Calculated properties

WSSe, two-dimensional structure by PBEsol => mean in-plane stiffness (2D Young's modulus) 124.5 N/m
tetragonal Al<sub>2</sub>NP (space group P-4m2, No. 115), (110) plane strained biaxially by +2.4% by PBEsol => energy difference ΔE with respect to the unstrained lattice 9.542 meV/atom, mean in-plane stress σ<sub>∥</sub> (positive = tensile) 4.225 GPa
Rb5Cl3Br2 (space group Immm), +0.5% biaxial strain in the (001) plane by PBEsol => distance from Rb to its farthest first-shell neighbor 3.419 Å, strain perpendicular to the (001) plane -0.411 %
rhombohedral Lu<sub>2</sub>GaAlO<sub>6</sub> (space group R3, No. 146) by r2SCAN => E<sub>form</sub> -3.13 eV atom⁻¹
In2B2N3P (space group P3m1) by PBE+D3(BJ) => atomic volume 13.1 Å³ per atom
rhombohedral Sn<sub>4</sub>S<sub>7</sub>Te (space group R3m, No. 160), (0001) plane strained biaxially by -1% by PBEsol => lattice constant a 7.430 Å, lattice constant c 17.97 Å, crystallographic density D<sub>x</sub> 4.795 g/cm3, average nearest-neighbor distance 2.596 Å, minimum first-shell distance around Sn 2.566 Å, distance from Sn to its farthest first-shell neighbor 2.862 Å
Fe4SnSi3 (space group R3), +1% uniaxial strain along [0001] by SevenNet-0 (machine-learned potential) => atomic volume 12.6 Å³ per atom
hexagonal LaFe<sub>3</sub>Si<sub>2</sub> (space group P6/mmm, No. 191), (0001) plane strained biaxially by -1.2% by PBE => density of states within about 0.4 eV of the Fermi energy 0.888 states/eV per atom, largest on-site spin moment 1.584 Bohr magnetons, mean in-plane stress σ<sub>∥</sub> (positive = tensile) -2.790 GPa
InGaO<sub>3</sub> II by HSE06 => calculated energy gap 3.24 eV; vs lab value: InGaO3 (β-Ga2O3 type, C2/m): band gap 3.3 eV (approximate)
rhombohedral TiVC<sub>2</sub> (space group R-3m, No. 166) by PBE => E<sub>form</sub> -0.68 eV atom⁻¹
tetragonal Gd<sub>6</sub>Cu<sub>7</sub>Zn<sub>16</sub> (space group I-42m, No. 121) by PBE+U => E<sub>form</sub> -0.28 eV atom⁻¹
hexagonal Ti<sub>4</sub>CdSnC<sub>2</sub> (space group P-6m2, No. 187) by LDA => density of states within about 0.2 eV of the Fermi energy 0.406 states/eV per atom
10H-ZnS (space group P63mc), +4.5% uniaxial strain along [0001] by LDA => atomic volume 19.5 Å³ per atom; vs lab value: unstrained ZnS (10-layer polytype, P63mc): volume 19.76 Å³/atom (diffraction)
Sb<sub>2</sub>SeTe<sub>2</sub>, two-dimensional structure, ε<sub>biax</sub> = +3% in plane by PBEsol => energy difference ΔE with respect to the unstrained lattice 12.36 meV/atom, average in-plane stress σ<sub>2D</sub> (+ tensile, − compressive) 2.227 N/m
hexagonal RuCo<sub>5</sub>Cu (space group P-6m2, No. 187) by PBE => atomic volume 11.5 Å³ per atom
monoclinic MgZnO<sub>2</sub> (space group Cm, No. 8), (001) plane strained biaxially by +0.75% by PBEsol => lattice constant a 11.80 Å, b 3.295 Å, lattice constant c 5.584 Å, crystallographic density D<sub>x</sub> 4.234 g/cm3, average nearest-neighbor distance 1.972 Å, minimum first-shell distance around O 1.968 Å